Calculations on Mn₃N (Cmmm) with r2SCAN meta-GGA yield a site magnetic moment (max.) of 4.05 μB, a spontaneous magnetization of 0.06 T, a magnitude of the spin polarization at the Fermi level of 24 % and an E(lowest non-FM order) − E(FM) of -159 meV per magnetic atom.
Calculations on YWO4 (P2/c) with r2SCAN meta-GGA yield a bulk modulus B of 170 GPa.
Calculations on a neutral O monovacancy (VO) in MnTa₃O₆ (P6₃22) (under oxygen-rich conditions) with r2SCAN meta-GGA yield a formation energy E_f of 5.48 eV.
Calculations on K₃NaIr₈Zn₄Ge₈ (P4mm) with r2SCAN+rVV10 yield a volumetric mass density of 8.98 g/cm^3, a decomposition energy (negative if stable) of 157 meV per atom, a cohesive energy of the solid of 4.50 eV per atom and a DOS at the Fermi level of 0.25 per eV per atom.
With HSE06 hybrid DFT, we obtain for Co₃(PO₄)₂ (Cmce) a magnetic moment of 0.00 μB per atom.
With r2SCAN meta-GGA, we obtain for Ho2Ti2O7 (Fd-3m) a volume of 11.6 A^3/atom.
With r2SCAN meta-GGA, we obtain for Lu2Cu3O7 (Pnnm) (remark: the magnetic order is undecided) a magnetic moment of 0.09 μB per atom.
With r2SCAN+rVV10, we obtain for BiAsTe3 (P21/m) a heat of formation of -0.08 eV per atom.
Calculations on Co₃InSnS₂ (R-3m) with HSE06 hybrid DFT yield a theoretical band-gap energy of 0.72 eV.
Calculations on a (11-20)-oriented Sr₃MgCdSb₂Te₂ surface (R3m) with r2SCAN+rVV10 yield a γ_surf of 0.74 J m-2.
With HSE06 hybrid DFT, we obtain for CaBe₁₅Se₁₆ (P-3m1) a volume of 15.9 A^3/atom.
With DFT (PBEsol), we obtain for CaPb₂Bi₂ (R-3m) a bulk modulus B of 34 GPa.
Calculations on Rh3Au3Zn4 (Pmma) with r2SCAN meta-GGA yield a heat of formation of -0.30 eV per atom.
Calculations on a (101)-oriented GdSc₂₂CrTe₁₂Se₂₄ surface (Pm) with r2SCAN+rVV10 yield a γ_surf of 0.58 J m-2.
With HSE06 hybrid DFT, we obtain for YHf₃N₅ (Cmcm) a magnetic moment of 0.00 μB per atom.
With r2SCAN+rVV10, we obtain for Ca₂LaCu₄ (R-3m) a volumetric mass density of 4.72 g/cm^3, a decomposition energy (negative if stable) of 19 meV per atom, a cohesive energy of the solid of 3.70 eV per atom and a DOS at the Fermi level of 0.69 per eV per atom.
Calculations on Mn2GaCrS4 (P21/m) with r2SCAN meta-GGA (remark: the magnetic order is undecided) yield a site magnetic moment (max.) of 4.02 μB, a spontaneous magnetization of 0.00 T and an E(lowest non-FM order) − E(FM) of -106.6 meV per magnetic atom.
With r2SCAN meta-GGA, we obtain for Sr₇GeN₆ (Pbcn) a volume of 18.7 A^3/atom. In experiments on Sr7GeN6 (Pbcn), the volume is 18.76 Å³/atom (293 K, diffraction).
Calculations on SrNdAlGeO₆ (R3) with r2SCAN meta-GGA yield a volumetric mass density of 6.56 g/cm^3 and a decomposition energy (negative if stable) of 31 meV per atom.
Calculations on TiSi (Cmcm) with r2SCAN meta-GGA yield a volume of 14.8 A^3/atom.
Calculations on a (112)-oriented BiCuBr₄ surface (P4₁22) with r2SCAN meta-GGA yield a γ_surf of 0.18 J m-2.
With DD-RSH-CAM with spin-orbit coupling, we obtain for ScSeCl (Pmmn) a theoretical DD-RSH-CAM minimum direct gap minus fundamental gap of 0.11 eV.
Calculations on wurtzite GaN (P63mc) with DD-r2SCANH with spin-orbit coupling yield a lowest direct band-to-band transition energy minus band gap in DD-r2SCANH of 0.00 eV.
With r2SCAN+rVV10, we obtain for a (0001)-oriented HgNb₂S₄ surface (R-3m) a γ_surf of 0.21 J m-2.
Calculations on OsSeS (Pmn2₁) with r2SCAN meta-GGA yield a magnetic moment of 0.00 μB per atom.
With r2SCAN meta-GGA, we obtain for a (010)-oriented W₄BeB₄ surface (Cmcm) a γ_surf of 2.29 J m-2.
With r2SCAN meta-GGA, we obtain for a (331)-oriented Y₂Pd₆B surface (Fm-3m) a γ_surf of 1.49 J m-2.
With r2SCAN+rVV10, we obtain for BaCdSiTe₄ (Ama2) a volume of 35.9 A^3/atom.
Calculations on Sr8Ca7CuO16 (P1) with r2SCAN meta-GGA yield a volumetric mass density of 4.35 g/cm^3, a decomposition energy (negative if stable) of 97 meV per atom and a cohesive energy of the solid of 5.31 eV per atom.
With HSE06 hybrid DFT, we obtain for CdZn₃Te₄ (I-42m) a theoretical band-gap energy of 2.06 eV.
Calculations on a (211)-oriented Mg₃Si₂ surface (P4/mbm) with r2SCAN meta-GGA yield a γ_surf of 0.87 J m-2.
With r2SCAN meta-GGA, we obtain for a (11-2)-oriented Ag₅MgBeAl₅Te₁₂ surface (C2) a γ_surf of 0.37 J m-2.